{"compound": "Ti4CoAl3", "space_group": "Cm, no. 8", "system": "(010)-oriented surface, 7.5 Å thick film", "method": "LDA", "remark": "doubtful: it includes the strain energy of another functional's geometry", "surface energy per unit area [J/m²]": 2.17}
{"compound": "WMo2VS8", "space_group": "P3m1", "system": "As substituting for S (site 4 of 8), 1 in 24", "method": "HSE06+D3(BJ)", "total spin moment ms of the cell [μ_B]": 2.991, "maximum local spin moment [μ_B]": 0.976}
{"compound": "TiMo2NbTe7Se", "space_group": "Pm, no. 6", "method": "r2SCAN+rVV10", "E_form [eV atom⁻¹]": -0.47}
{"compound": "Zr2InAl", "space_group": "P4/mmm, no. 123", "method": "HISS", "calculated bandgap [eV]": 0.00}
{"compound": "Ti6CoSe2", "space_group": "P-62m, no. 189", "system": "(10-10)-oriented surface, 17.8 Å thick film", "method": "PBEsol+DMFT", "largest screened d-shell local moment in the paramagnetic phase [μ_B]": 0.684, "maximum short-time (τ = 0) d-shell moment [μ_B]": 1.760, "QP mass enhancement": 1.420}
{"compound": "HoAuPb", "space_group": "F-43m, no. 216", "expt.": "volume 25.27 Å³/atom (diffraction)", "method": "GGA-PBEsol", "atomic volume [Å³/atom]": 26.0}
{"compound": "Fe3Si", "space_group": "P6_3/mmc, no. 194", "expt.": "Fe3Si (Fm-3m): volume 11.34 Å³/atom (diffraction)", "method": "r²SCAN", "remark": "doubtful", "atomic volume [Å³/atom]": 11.5}
{"compound": "Y8Ru", "space_group": "P-62m, no. 189", "system": "neutral V_Y (13-fold site), supercell size: 27 atoms, chemical potential limit: Y-rich", "method": "r2SCAN+D3(BJ)-ATM+SOC", "remark": "doubtful: it includes the strain energy of another functional's geometry", "formation energy [eV]": 2.02}
{"compound": "Hf2Ta3Nb2C7", "space_group": "R-3m, no. 166", "method": "GGA-PBEsol", "E_form [eV atom⁻¹]": -0.78}
{"compound": "Sc5Fe2Cu", "space_group": "Fmmm, no. 69", "system": "neutral V_Fe, 32-site supercell, all Δμ = 0 relative to the elemental phases", "method": "r²SCAN", "remark": "doubtful: the cells may be in different spin or electronic states, so their differences needn't come from the stated change", "formation energy [eV]": -0.28}
{"compound": "PbSn4SeTe4", "space_group": "I4/mmm", "method": "GGA-PBEsol", "E_form [eV atom⁻¹]": -0.33}
{"compound": "SrScCuTe3", "space_group": "P2_1/m, no. 11", "method": "r²SCAN", "me* [m₀]": 0.55}
{"compound": "Cd3ZnSSe3", "space_group": "Pm, no. 6", "system": "neutral V_Se (site 3 of 3), simulation box of 32 atoms", "method": "HSE", "calculated largest eigenvalue gap in the neighborhood of the Fermi level [eV]": 2.212, "calculated electronic gap between occupied and empty levels [eV]": 2.212}
{"compound": "HfNbCSn", "space_group": "P6_3mc, no. 186", "method": "r²SCAN", "E_form [eV atom⁻¹]": -0.68}
{"compound": "TiSn2S2Te4", "space_group": "C2/m, no. 12", "method": "HSE06+D3(BJ)", "calculated bandgap [eV]": 0.00}
{"compound": "CsRbCu2F6", "space_group": "I422, no. 97", "method": "PET-MAD-S 1.6 (machine-learned potential)", "atomic volume [Å³/atom]": 15.3}